| Crystal | Space group | System | lab value | Theory | Remark | Result |
|---|---|---|---|---|---|---|
| Ba3SrMg2Si4O14 | Cm | - | - | DFT-r2SCAN | - | net magnetization 0.00 μB per atom |
| Ho4GaSe3 | I4/mmm | - | - | r2SCAN+rVV10 | - | formation energy per atom -1.79 eV per atom |
| Pr$_4$GaGe$_3$ | No. 25 | - | - | r2SCAN+rVV10 | 4f moments left out; the magnetic order is undecided | largest atomic magnetic moment 0.14 Bohr magnetons; magnetization 0.00 T; magnitude of the spin polarization at the Fermi level 7 % |
| Ga$_4$C$_3$ | No. 166 | - | - | DFT-r2SCAN | - | net magnetization 0.00 μB per atom |
| YTa$_2$N$_4$ (100) surface | No. 62 | - | - | DFT-r2SCAN | - | surface energy σ 1.63 J/m2 |
| PbDy2O2 | I4/mmm | (103) surface | - | DFT-r2SCAN | - | vacuum work function 3.37 eV |
| CaGa10O16 | R3m | - | - | DFT-r2SCAN | - | r2SCAN-BTE phonon thermal conductivity at 300 K, maximised over all directions 5.55 W m-1 K-1 |
| Cd$_4$BeTe$_5$ | No. 44 | - | - | TASK | - | theoretical TASK lowest direct band gap minus fundamental band gap 0.00 eV |
| Li$_3$HoSb$_2$ | No. 164 | - | - | r2SCAN, calibrated | - | isomer shift δ(¹²¹Sb) 1.78 mm/s |
| Ba$_2$TaS$_4$ (001) surface | No. 139 | - | - | r2SCAN+rVV10 | - | surface energy σ 0.49 J/m2 |
| LuGaO$_3$ | No. 185 | - | - | G0W0 with spin-orbit coupling | - | theoretical energy gap 5.02 eV |
| Ca$_5$Ni$_2$Sb | No. 140 | - | - | the bands' velocities (r2SCAN, with PBEsol's spin-orbit correction) | - | unscreened plasma frequency ω$_p$ from the r²SCAN functional 2.12 eV |
| Th$_5$As$_4$Te | No. 12 | - | - | the bands' velocities (r2SCAN, with PBEsol's spin-orbit correction) | - | unscreened plasma frequency ω$_p$ from the r²SCAN functional 3.99 eV |
| Cu$_7$Ge$_3$ (001) surface | No. 12 | - | - | DFT-r2SCAN | - | surface energy σ 0.91 J/m2 |
| CaV$_2$O$_6$ | No. 12 | - | formation enthalpy = -2329 kJ/mol, or -2.682 eV/atom (298 K, Kubaschewski's thermochemical tables) | DFT-r2SCAN | - | formation energy per atom -2.81 eV per atom |
| LaAu$_2$Bi | No. 194 | - | - | r2SCAN, from the optical spectrum | - | Drude plasma frequency 3.41 eV |
| Sc$_2$(SO$_4$)$_2$(SeO$_4$) | No. 7 | - | - | DFT-HSE06 | - | theoretical energy gap 6.20 eV |
| BaAgZn | No. 194 | - | - | DFT-r2SCAN | - | formation energy per atom -0.25 eV per atom |
| Ni2FeO4 | Fd-3m | - | - | DFT-r2SCAN | - | absolute reflectance anisotropy between polarizations at 633 nm 0 points; avg. imaginary dielectric constant from band-to-band transitions (800–2500 nm) 6.1; average C$_{abs}$/V of a small sphere in water (λ = 700–1350 nm) 8.5 μm² per μm³; average C$_{abs}$/V of a small sphere in water (λ = 400–700 nm) 9.3 μm² per μm³ |
| ordered In$_{0.5}$Ga$_{0.5}$PS$_4$ | No. 16 | - | - | DD-r2SCANH with spin-orbit coupling | - | bandgap difference (lowest direct − fundamental, DD-r2SCANH) 0.00 eV |
| Sc2ZnN | Cmcm | - | - | DFT-r2SCAN | - | cell volume per atom 15.1 Å³/atom |
| Sr3Au11 | Immm | - | - | DFT-r2SCAN | - | shear modulus μ 21 GPa; Young's modulus 58 GPa |
| LiAsO3 | C2/c | - | - | G0W0 from r2SCAN, with spin-orbit coupling where it matters, averaged at 300 K, over all directions | - | average hole effective mass (G0W0) 7.92 m_0 |
| Mn3Fe | P4/mmm | (111) surface | - | DFT-r2SCAN | - | surface energy σ 1.94 J/m2 |
| Mn2FeSi | F-43m | wavelength: 633, thickness: 10 | - | DFT-r2SCAN | - | b* 3; C* value in CIELAB colour space 4; solar absorptivity of a planar surface 46 %; luminous transmittance in daylight (10 nm film) 16 %; photon-energy span of the hyperbolic band 0.00 eV; absolute reflectance anisotropy between polarizations at 633 nm 0 points |
| Rb$_2$TeSe$_4$ | No. 12 | - | - | r2SCAN+rVV10 | - | cell volume per atom 31.9 Å³/atom |
| hocartite (Ag$_2$FeSnS$_4$) | - | - | - | DFT-r2SCAN | - | largest atomic magnetic moment 3.27 Bohr magnetons; magnetization 0.00 T; E(lowest non-FM order) − E(FM) -11 meV per magnetic atom |
| RbErZnSe$_3$ | No. 63 | temperature: 300, mass of: Rb, mass: 7.0 | - | Boltzmann equation in the hybrid HSE06, with Rb's mass set to 7 | - | direction-averaged lattice thermal conductivity κ$_{lat}$ at 300 K from the HSE06 phonon BTE with one element's atomic mass altered 2.05 W m-1 K-1; largest eigenvalue of the κ$_l$ tensor at 300 K (Peierls–Boltzmann equation, HSE06, mass of one species rescaled) 3.35 W m-1 K-1; lattice thermal conductivity along the least conductive direction at 300 K (BTE, HSE06, atomic mass of one element changed) 0.46 W m-1 K-1; κ$_{ph}$ along the most conductive direction divided by κ$_{ph}$ along the least conductive at 300 K (Peierls–Boltzmann equation, HSE06, one element's mass artificially changed) 7.21; directionally averaged lattice thermal conductivity of the isotopically pure crystal at 300 K from the Boltzmann transport equation using HSE06, with an altered atomic mass for one element 2.07 W m-1 K-1; HSE06-BTE average phonon linewidth normalized by frequency at 300 K with mass substitution on one element 3.67 % |
| TaPd$_5$ (131) surface | No. 65 | - | - | DFT-r2SCAN | - | vacuum work function 4.88 eV |
| ordered Zr$_{0.5}$Ti$_{1.5}$InN | No. 156 | - | - | DFT-r2SCAN | - | bulk modulus 148 GPa |
| TiV$_3$O$_9$ | No. 9 | - | - | derived from displacements and Berry phases for the dielectric response (r2SCAN+U) | - | frequency of the softest polar mode 53 cm⁻¹ |
| SrFeN$_2$ | No. 2 | - | - | DFT-HSE06 | - | theoretical energy gap 1.02 eV |